1. Co5In2Ni [R3m], +2% (10-10) biaxial strain: PET-OMat-S (machine-learned potential) mean atomic volume 14 Å^3/atom
2. Y3Ru2Zn4 [C2/m], +2% (001) biaxial strain: DFT-r2SCAN mean atomic volume 20 Å^3/atom
3. ZnCuMo2O8 [P-1]: MACE-MPA-0 (machine-learned potential) mean atomic volume 12 Å^3/atom
4. Zr4PtCu [I422], -1% (100) biaxial strain: DFT-r2SCAN mean atomic volume 20 Å^3/atom
5. Au2Pb5 [R-3m]: EAM (force field) mean atomic volume 30 Å^3/atom
6. Zr2Rh4NiIr [Cmmm]: MACE-MPA-0 (machine-learned potential) mean atomic volume 15 Å^3/atom
7. post-perovskite MgSiO3, -1% (001) biaxial strain: DFT-PBEsol mean atomic volume 8 Å^3/atom; vs expt.: unstrained MgSiO3 (Pbca): volume 10.43 Å³/atom (diffraction)
8. Mn2CoSn [F-43m]: DFT-PBEsol (remark: doubtful) mean atomic volume 13 Å^3/atom
9. Ga2Al3AsSb4 [Cm], -1% uniaxial deformation along [010]: DFT-PBEsol mean atomic volume 28 Å^3/atom
10. Co4Al3 [I4/mmm]: PET-OMat-S (machine-learned potential) mean atomic volume 12 Å^3/atom
11. Fr3CsBrCl3 [Amm2]: r²SCAN+rVV10 mean atomic volume 45 Å^3/atom
12. CdAl2O4 [Imma], +1.5% (001) biaxial strain: MACE-MPA-0 (machine-learned potential) mean atomic volume 11 Å^3/atom
13. AlB5N6 [P3m1], -3.6% biaxial strain in the (10-10) plane: GFN1-xTB (tight binding) mean atomic volume 6 Å^3/atom
14. AlB2-type YSi2: SevenNet-0 (machine-learned potential) mean atomic volume 19 Å^3/atom; vs expt.: volume 17.53 Å³/atom (diffraction)
15. HfNi6Ge6 [P6/mmm], +0.75% (0001) biaxial strain: MACE-MPA-0 (machine-learned potential) mean atomic volume 14 Å^3/atom
16. BePb4S3Se2 [I4/mmm]: PET-OMAD-S (machine-learned potential) mean atomic volume 25 Å^3/atom
17. CdZnSSe [P63mc], -2% (10-10) biaxial strain: DFT-PBEsol mean atomic volume 23 Å^3/atom
18. tetragonal Pt2Si, +1% uniaxial deformation along [110]: DFT-HSE06 mean atomic volume 15 Å^3/atom; vs expt.: unstrained Pt2Si (I4/mmm): volume 15.49 Å³/atom (diffraction)
19. CaNb2S6 [C2/m]: DFT-r2SCAN mean atomic volume 24 Å^3/atom
20. Hg2SnGeSb3P [P1]: DFT-PBEsol mean atomic volume 30 Å^3/atom
21. MoFe3B4 [Cm]: MACE-MPA-0 (machine-learned potential) mean atomic volume 9 Å^3/atom
22. MnCu5 [Amm2]: PET-OMat-S (machine-learned potential) (remark: not the ground state) mean atomic volume 12 Å^3/atom
23. VNi2Al [P4/mmm], +2% (001) biaxial strain: DFT-HSE06 mean atomic volume 12 Å^3/atom
24. In7Te [Fm-3m], -1.6% uniaxial deformation along [111]: DFT-PBEsol (remark: doubtful: the k-mesh, or the interpolation on it, may be too coarse) mean atomic volume 26 Å^3/atom